Experiment gives InNbO4 (P2/c) a highest zone-centre phonon of 817 cm⁻¹ (powder, Raman spectroscopy). DFT (PBEsol) predicts that monoclinic indium niobate in C2/m (remark: without LO-TO splitting) has a highest phonon wavenumber at q = 0 (without LO–TO splitting) of 882 cm⁻¹.
r2SCAN meta-GGA gives monoclinic Au<sub>2</sub>HgSSe<sub>3</sub>Si in Cm (on the lattice of Ag2HgSiSSe3) a lowest Γ-point phonon frequency excluding acoustic modes (imaginary reported as negative) of 19.39 cm⁻¹.
SevenNet-0 (machine-learned potential) predicts that tetragonal K<sub>2</sub>Ca<sub>2</sub>BiAs (potassium calcium bismuth arsenide) in P4mm (+1.5% biaxial strain in the (001) plane) has an average volume per atom of 38.0 A^3/atom.
WC gives rhombohedral CuIn<sub>4</sub>P<sub>4</sub>Se in R3m (remark: doubtful: it includes the strain energy of another functional's geometry) an E<sub>f</sub> of -0.13 eV per atom.
vdW-DF2 predicts that cubic BaO<sub>3</sub>P in Fm-3m (remark: doubtful) has a hole conductivity effective mass (directional harmonic mean) of 1.123 m_0.
B1WC gives monoclinic ordered Ge<sub>0.5</sub>Sn<sub>0.5</sub>O<sub>2</sub> in P2/c a theoretical E<sub>g</sub>^dir of 3.180 eV.
r2SCAN meta-GGA gives orthorhombic CsRb<sub>2</sub>MgBr<sub>5</sub> (cesium rubidium magnesium bromide) in Immm (+1.5% biaxial strain in the (100) plane, other dimensions held) an average nearest-neighbor distance of 2.992 Å, a d<sub>min</sub>(Cs–first shell) of 3.912 Å and a maximum distance from Cs to its first-shell neighbors of 4.030 Å.
DFT (PBEsol) predicts that rhombohedral Ta-Nb-W compound Ta<sub>2</sub>Nb<sub>3</sub>W in R-3m (remark: without LO-TO splitting) has a highest phonon wavenumber at q = 0 (without LO–TO splitting) of 364 cm⁻¹.
DFT-LDA predicts that tetragonal Pt-Pd compound Pt<sub>5</sub>Pd in P4/mmm (remark: doubtful: it includes the strain energy of another functional's geometry) has an E<sub>f</sub> of 0.00 eV per atom.
r2SCAN+D3(BJ) predicts that trigonal ordered Nb<sub>0.5</sub>Ta<sub>0.5</sub>S<sub>1.5</sub>Te<sub>0.5</sub> in P3m1 has a theoretical VBM–CBM gap of 0.00 eV.
MS2 gives tetragonal Mg-Pt-Ga compound MgPt<sub>2</sub>Ga in P4/mmm an electronic density of states near the Fermi level (within about 0.2 eV) of 0.222 states/eV per atom.
GFN1-xTB (tight binding) predicts that trigonal Pt<sub>2</sub>S<sub>2</sub>Se<sub>4</sub>Ti in P3m1 (-1.5% biaxial strain in the (0001) plane, other dimensions held) (remark: doubtful: it relaxed to a cell whose proportions differ from the given one's by over 8%) has an electronic density of states near the Fermi level (within about 0.2 eV) of 1.157 states/eV per atom, a strain energy of 4.490 meV per atom and an average in-plane stress (σ<sub>xx</sub> + σ<sub>yy</sub>)/2 (tensile > 0) of -2.559 GPa.
DFT (PBEsol) gives rhombohedral ordered K<sub>0.5</sub>Na<sub>0.5</sub>BaBr<sub>3</sub> in R3 (+0.75% biaxial strain in the (0001) plane) a strain energy of 0.285 meV per atom and an average in-plane stress (σ<sub>xx</sub> + σ<sub>yy</sub>)/2 (tensile > 0) of 0.160 GPa.
DFT (PBEsol) predicts that monoclinic Hg<sub>2</sub>PbSSeTe in P2<sub>1</sub> has a mean bond length between the Pb site and its 4 nearest neighbours of 2.941 Å.
r2SCAN+SOC gives orthorhombic Y-Ir-Cu compound Y<sub>2</sub>Ir<sub>2</sub>Cu in Immm an E<sub>f</sub> of -0.72 eV per atom.
HSE06 hybrid DFT gives ScZrRhCu in F-43m (+1.5% biaxial strain in the (001) plane) a theoretical VBM–CBM gap of 0.00 eV.